Calculated properties

| Crystal | Space group | Case | Method | Remark | Result | experiment |
|---|---|---|---|---|---|---|
| YAu₂Si₂ | I4/mmm, no. 139 | +6.75% shear strain between [110] and [001] | PBEsol | - | DOS within ~0.2 eV of EF 0.241 states/eV per atom; strain energy 16.81 meV atom⁻¹; shear stress τ 4.393 GPa | - |
| ordered In₀.₆Ga₀.₄P₀.₆As₀.₄ | Imm2, no. 44 | -1% biaxial strain in the (001) plane | HSE06 | - | atomic volume 24.3 A^3/atom | - |
| ordered CdSe₀.₅Te₀.₅ | P4̄m2, no. 115 | -0.75% uniaxial strain along [001] | HSE06 | - | theoretical band gap 1.33 eV | - |
| Zr₅In | Cmmm, no. 65 | - | r2SCAN+SOC | - | theoretical band gap 0.00 eV | - |
| Tl3SO4F | P-43m | - | SevenNet-l3i5 (machine-learned potential) | - | polycrystalline P-wave velocity 2.464 km s⁻¹; transverse wave speed cT in a polycrystalline solid 1.149 km s⁻¹; Debye temperature from elastic constants 140.5 K | - |
| NbRh₂Al₃ | P4/mmm, no. 123 | +1% biaxial strain in the (001) plane | PBEsol | - | DOS within ~0.2 eV of EF 0.394 states/eV per atom; strain energy 2.533 meV atom⁻¹; average in-plane stress (tensile positive) 2.651 GPa | - |
| GaAl5P3Sb3 | Pmm2 | - | PET-OMAD-S (machine-learned potential) | - | K0 64 GPa | - |
| Au₂AgCu | Immm, no. 71 | - | LDA | - | DOS within ~0.2 eV of EF 0.260 states/eV per atom; avg. Fermi velocity vF 11.11 10⁵ m/s | - |
| MnPtAg | I4mm, no. 107 | - | HSE06 | without LO-TO splitting | highest phonon wavenumber at q = 0 (without LO–TO splitting) 195 cm^-1 | - |
| ordered Sn₀.₄Ge₀.₆Se₀.₂Te₀.₈ | R3m, no. 160 | - | r²SCAN | doubtful: it includes the strain energy of another functional's geometry | E_f -0.15 eV/atom | - |
| Cr₃N | P6₃22, no. 182 | - | HSEsol | - | theoretical band gap 0.00 eV | - |
| Ru₂PtNi | Pmm2, no. 25 | - | PBEsol | - | Poisson's ratio (Hill) 0.271; polycrystalline P-wave velocity 5.979 km s⁻¹; transverse wave speed cT in a polycrystalline solid 3.352 km s⁻¹; Debye temperature from elastic constants 471.3 K | - |
| rhombohedral molybdenum(IV) sulfide | - | -2% uniaxial strain along [1-100] | PBE0 | - | theoretical lowest direct bandgap 3.127 eV | - |
| Mg₆SnPbNF | F4̄3m, no. 216 | - | LDA | - | atomic volume 17.2 A^3/atom | - |
| TiMoN2 | I41/amd | - | SevenNet-l3i5 (machine-learned potential) | - | atomic volume 10.0 A^3/atom | - |
| AgSiSb | R3m, no. 160 | - | PET-OMat-S (machine-learned potential) | - | E_f 0.23 eV/atom | - |
| ScAl₂ | P6/mmm, no. 191 | - | MS0 | - | DOS within ~0.2 eV of EF 0.392 states/eV per atom; avg. Fermi velocity vF 5.505 10⁵ m/s | - |
| TaCuGe₂ | P4/nmm, no. 129 | - | r²SCAN | - | E_f -0.16 eV/atom | - |
| cadmium(II) telluride | R3m, no. 160 | - | PET-OMAD-S+D3(BJ) (machine-learned potential) | - | atomic volume 33.0 A^3/atom | CdTe (F-43m): volume 34.01 Å³/atom (diffraction) |
| WPd₄ | R3̄m, no. 166 | - | HSE06 | - | E_f -0.03 eV/atom | - |
| Ge₆SiC | P3m1, no. 156 | +0.75% biaxial strain in the (0001) plane | r²SCAN | without LO-TO splitting | highest phonon wavenumber at q = 0 (without LO–TO splitting) 644 cm^-1 | - |
| MgTi2Sn | P4/mmm | - | r²SCAN | - | DOS within ~0.2 eV of EF 0.901 states/eV per atom; avg. Fermi velocity vF 3.287 10⁵ m/s; Voigt–Reuss–Hill shear modulus 58.28 GPa; VRH Young's modulus 145.7 GPa; elastic tensor component C11 143.0 GPa; elastic tensor component C12 73.04 GPa | - |
| Cs₂MoF₅ | P4/mmm, no. 123 | +1.5% biaxial strain in the (001) plane | HSE06 | not the ground state | lattice strain Δd/d0 of the (001) planes -0.263 % | - |
| NbNiB4 | Cmmm | - | r²SCAN | - | E_f -0.33 eV/atom | - |
| Ga₂AlAsSb₂ | P3m1, no. 156 | +1.5% uniaxial strain along [0001] | PET-OMat-S (machine-learned potential) | without LO-TO splitting | highest phonon wavenumber at q = 0 (without LO–TO splitting) 310 cm^-1 | - |
| CaIn₂As₂ | R3̄m, no. 166 | - | r²SCAN | - | E_f -0.78 eV/atom | - |
| ordered Sn₀.₁₂₅Si₀.₈₇₅ | P4̄m2, no. 115 | on the lattice of GeSi7 | PBEsol | doubtful: the gap is so narrow that the bands may be crossed or inverted | theoretical lowest direct bandgap 0.129 eV | - |
| Zr2BC | Amm2 | - | PBEsol | - | DOS within ~0.2 eV of EF 0.468 states/eV per atom; avg. Fermi velocity vF 3.941 10⁵ m/s; Voigt–Reuss–Hill shear modulus 132.9 GPa; VRH Young's modulus 325.7 GPa; Poisson's ratio (Hill) 0.226; polycrystalline P-wave velocity 7.388 km s⁻¹ | - |
| Ta₂VN₃ | Amm2, no. 38 | - | SevenNet-0 (machine-learned potential) | - | K0 317 GPa | - |
| ordered Hf₀.₅Ti₀.₅NbC₂ | P2/m, no. 10 | - | r²SCAN | - | atomic volume 11.3 A^3/atom | - |
| Mg₈Cu₂AlZn | P422, no. 89 | - | PBEsol | - | lowest optical-branch frequency at the BZ center (negative for an imaginary mode) 99.96 cm^-1 | - |
| ordered InTe₀.₅Se₀.₅ | P1, no. 1 | - | HSE06+D3(BJ) | - | theoretical band gap 1.10 eV | - |